Mg2ZnO3(10-10) surface (P-3m1, trigonal), t_film = 5.2 Å / MACE-MPA-0 (machine-learned potential) / specific surface energy 2.08 J/m2
lonsdaleite (C) (P63/mmc), (10-10) surface, 6.5 Å film, hydrogen-capped / PBE+D3(BJ) / E_vac − E_VBM 3.23 eV
W2MoSi6(001) surface (C2/m, monoclinic), t_film = 8.9 Å / PBE / work function Φ 4.08 eV
α-GeSe, two-dimensional crystal, layer count 1 / rev-vdW-DF2 / calculated band gap 1.13 eV [experimental value: GeSe (Pnma): band gap 1.26 eV (nanostructure, 4 layers, diffuse reflectance)]